DFT results

- HfZrO4 (HZO) (P-4m2, no. 115), neutral vacant Zr site, 24-atom supercell: r2SCAN meta-GGA calculated largest Eg near the Fermi energy 2.574 eV, calculated highest occupied to lowest unoccupied eigenvalue gap 1.028 eV
- Zn2SSe (P-4m2, no. 115), neutral S-on-Se antisite defect, 32-atom supercell: HSE06@PBE calculated largest Eg near the Fermi energy 2.522 eV, calculated highest occupied to lowest unoccupied eigenvalue gap 2.522 eV
- HgP4 (P21/c), neutral Hg vacancy, 40-atom cell: DFT-LDA calculated largest Eg near the Fermi energy 0.639 eV, calculated highest occupied to lowest unoccupied eigenvalue gap 0.000 eV
- YInAlN3 (P3m1, no. 156): PBE0+D3(BJ) calculated largest Eg near the Fermi energy 3.387 eV, calculated highest occupied to lowest unoccupied eigenvalue gap 3.387 eV
- Ge4SSe2Te (Pm, no. 6): DFT-LDA calculated largest Eg near the Fermi energy 0.416 eV, calculated highest occupied to lowest unoccupied eigenvalue gap 0.416 eV
- GaAl4P5 (Cm, no. 8), neutral vacant P site (site 2 of 5), 30-atom supercell: GGA-PBE calculated largest Eg near the Fermi energy 0.871 eV, calculated highest occupied to lowest unoccupied eigenvalue gap 0.000 eV
- LaAlTa2O8 (C2), neutral Ta vacancy (6-fold site), 36-atom cell: GGA-PBE (remark: doubtful: the cell isn't fully relaxed) calculated largest Eg near the Fermi energy 2.693 eV, calculated highest occupied to lowest unoccupied eigenvalue gap 0.000 eV
- GaAlO3 (R3c): PBE0 calculated largest Eg near the Fermi energy 6.510 eV, calculated highest occupied to lowest unoccupied eigenvalue gap 6.510 eV [experiment: GaAlO3 (alloy, R-3c): band gap = 6.45 eV (film, XPS energy-loss onset)]
- GaAs (gallium(III) arsenide), neutral vacant Ga site, 32-atom supercell: GGA-PBEsol (remark: doubtful: the moment doesn't fit the electron count, so bands are partly filled on this k-mesh) calculated largest Eg near the Fermi energy 0.333 eV, calculated highest occupied to lowest unoccupied eigenvalue gap 0.000 eV [experiment: undoped GaAs (F-43m): band gap = 1.43 eV (bulk)]
- β-germanium(IV) nitride, neutral interstitial Cu, 28-atom supercell: GGA-PBEsol calculated largest Eg near the Fermi energy 1.272 eV, calculated highest occupied to lowest unoccupied eigenvalue gap 0.000 eV
- tetragonal ruthenium sesquisilicide (P-4c2, no. 116): GGA-PBEsol calculated largest Eg near the Fermi energy 0.368 eV, calculated highest occupied to lowest unoccupied eigenvalue gap 0.368 eV [experiment: band gap = 0.44 eV (tetragonal (high-temperature), high-temperature phase, from resistivity, resistivity vs temperature)]
- Pt3SSe5, neutral Pt vacancy (next to 2 S and 4 Se) in a sheet, 27-atom cell: HSE06 hybrid DFT calculated largest Eg near the Fermi energy 0.519 eV, calculated highest occupied to lowest unoccupied eigenvalue gap 0.519 eV
- willemite-II silicon nitride, C substituting for N, substituted fraction x = 1/16: AM05 calculated largest Eg near the Fermi energy 2.493 eV, calculated highest occupied to lowest unoccupied eigenvalue gap 0.628 eV [experiment: undoped Si3N4 (amorphous): band gap = 5.0 eV (stoichiometric)]
- GaSe (P-6m2), Hg substituting for Ga (site 2 of 2), under +1% of biaxial strain in the (0001) plane, 1 in 16: PBE+D3(BJ) calculated largest Eg near the Fermi energy 0.390 eV, calculated highest occupied to lowest unoccupied eigenvalue gap 0.000 eV [experiment: undoped GaSe (P-6m2): band gap = 2.0 eV (300 K)]
- α-calcium pentafluoroaluminate (C2/c, no. 15), In substituting for Al, substituted fraction x = 1/4: r2SCAN0 calculated largest Eg near the Fermi energy 9.469 eV, calculated highest occupied to lowest unoccupied eigenvalue gap 9.469 eV
- Li2PbMgP2O8 (P-3, no. 147), N substituting for O (2-fold site), x_N = 12.5%: revPBE+D3(BJ) calculated largest Eg near the Fermi energy 2.900 eV, calculated highest occupied to lowest unoccupied eigenvalue gap 0.572 eV
- GeSi2N4 (Pm, no. 6): GGA-PBEsol calculated largest Eg near the Fermi energy 3.440 eV, calculated highest occupied to lowest unoccupied eigenvalue gap 3.440 eV
- Zn3SeTe2 (I-4m2), Sb substituting for Te, 1 in 10: GGA-PBEsol (remark: doubtful: the moment doesn't fit the electron count, so bands are partly filled on this k-mesh) calculated largest Eg near the Fermi energy 0.857 eV, calculated highest occupied to lowest unoccupied eigenvalue gap 0.000 eV
- MnS (R-3m): PBEsol+U calculated largest Eg near the Fermi energy 1.910 eV, calculated highest occupied to lowest unoccupied eigenvalue gap 1.910 eV
- Hf3ZrO8 (Amm2), neutral O vacancy (site 1 of 6), 24-atom cell: HSE06@PBE calculated largest Eg near the Fermi energy 3.584 eV, calculated highest occupied to lowest unoccupied eigenvalue gap 2.249 eV
- WMoSe3Te (P3m1, no. 156): HSE06 hybrid DFT (remark: doubtful: the step to a band edge, which was taken from another method's bands, may not hold here) calculated largest Eg near the Fermi energy 1.243 eV, calculated highest occupied to lowest unoccupied eigenvalue gap 1.243 eV
- Bi2Sb2SeTe5 (P1, no. 1): r2SCAN+D3(BJ) calculated largest Eg near the Fermi energy 0.536 eV, calculated highest occupied to lowest unoccupied eigenvalue gap 0.536 eV
- MgSiO3 (magnesium metasilicate) (C2/m, no. 12), Ag substituting for Mg, substituted fraction x = 1/6: HSEsol calculated largest Eg near the Fermi energy 2.647 eV, calculated highest occupied to lowest unoccupied eigenvalue gap 1.438 eV, M_tot per cell 0.997 Bohr magnetons, maximum local spin moment 0.453 Bohr magnetons [experiment: undoped MgSiO3 (enstatite, Pbca): band gap = 8.8 eV (300 K, normal-incidence specular reflectance)]
- zinc-blende SiGe (F-43m): HSE06 hybrid DFT (remark: doubtful: the step to a band edge, which was taken from another method's bands, may not hold here) calculated largest Eg near the Fermi energy 1.313 eV, calculated highest occupied to lowest unoccupied eigenvalue gap 1.313 eV [experiment: Si0.5Ge0.5 (alloy, amorphous): optical gap = 1.43 eV (film, hydrogenated a-Si,Ge:H, about 50 at.% Ge, magnetron sputtered, Tauc plot)]
- GeSi3O8 (Immm, no. 71), Bi substituting for Ge, substituted fraction x = 1/4: B3LYP calculated largest Eg near the Fermi energy 2.211 eV, calculated highest occupied to lowest unoccupied eigenvalue gap 1.313 eV, maximum local spin moment 0.160 Bohr magnetons
- antifluorite magnesium silicide, neutral vacant Mg site, 24-atom supercell: GGA-PBEsol calculated largest Eg near the Fermi energy 0.226 eV, calculated highest occupied to lowest unoccupied eigenvalue gap 0.000 eV [experiment: undoped Mg2Si (antifluorite, Fm-3m): band gap = 0.78 eV]
- PtSe2 (platinum diselenide), Sb substituting for Pt in a sheet, substituted fraction x = 1/12: DFT-LDA (remark: doubtful: a missing or small moment may come from starting with too little spin, or none) calculated largest Eg near the Fermi energy 1.127 eV, calculated highest occupied to lowest unoccupied eigenvalue gap 0.000 eV
- Ge5S2Te3 (Cm, no. 8): HSE06@PBE calculated largest Eg near the Fermi energy 0.735 eV, calculated highest occupied to lowest unoccupied eigenvalue gap 0.735 eV
- CdZnTe2 (R3m), neutral Zn vacancy, 28-atom cell: PBEsol+D3(BJ) calculated largest Eg near the Fermi energy 0.920 eV, calculated highest occupied to lowest unoccupied eigenvalue gap 0.000 eV
- GaAl3N4 (Pmc21, no. 26): HSEsol calculated largest Eg near the Fermi energy 4.713 eV, calculated highest occupied to lowest unoccupied eigenvalue gap 4.713 eV [experiment: Al0.75Ga0.25N (alloy, wurtzite, P63mc): band gap = 5.25 eV (film, 300 K, deep-UV photoluminescence)]
- CaLa2S4 (calcium lanthanum sulfide) (I-42d, no. 122): DFT-LDA calculated largest Eg near the Fermi energy 2.029 eV, calculated highest occupied to lowest unoccupied eigenvalue gap 2.029 eV [experiment: CaLa2S4 (Th3P4 type, I-43d): band gap = 2.7 eV (powder)]
- 2H-silver cobalt oxide (P63/mmc, no. 194): HSE06 hybrid DFT calculated largest Eg near the Fermi energy 2.724 eV, calculated highest occupied to lowest unoccupied eigenvalue gap 2.724 eV